compound & symmetry & method & result & measured \\
\hline
Ti$_{2}$AlB$_{2}$ & P$\bar{6}$m2, No. 187 & PBEsol, quasi-harmonic to first order & average linear thermal expansion coefficient at 300 K (PBEsol) 6.4 10⁻⁶/K; average linear thermal expansion coefficient from 300 to 1000 K calculated with PBEsol 7.9 10⁻⁶/K; GGA-PBEsol mean Grüneisen coefficient at 300 K 1.23; α$_{a}$ at 300 K (PBEsol) 6.3 10⁻⁶/K; PBEsol linear thermal expansion coefficient along the b axis at 300 K 6.3 10⁻⁶/K; PBEsol linear thermal expansion coefficient along the c axis at 300 K 6.6 10⁻⁶/K & - \\
RaBaS$_{2}$ & R$\bar{3}$m, No. 166 & hybrid DFT (HSE06) & E$_{f}$ -2.22 eV per atom & - \\
Fe2VSi & Fm-3m & DFT (r2SCAN) & volume per atom 11.1 Å3/atom & volume 11.15 Å³/atom (diffraction) \\
hexagonal perovskite Ba$_{5}$Ta$_{4}$O$_{15}$ & - & DFT (r2SCAN) & magnetization M 0.00 μB/atom & - \\
NiAs-type ScTe & P63/mmc & anisotropic Eliashberg theory in PBEsol & superconducting critical temperature T$_{c}$ (anisotropic Migdal–Eliashberg) 0.1 K & - \\
CsHg2Bi2 & I4/mmm & DFT (r2SCAN) & E$_{f}$ -0.22 eV per atom & - \\
RhBe4Ge & F-43m & DFT (PBE) & calculated band gap 0.00 eV & - \\
As$_{4}$Te$_{5}$I$_{2}$ & R$\bar{3}$m, No. 166 & hybrid DFT (HSE06) & calculated band gap 0.80 eV & - \\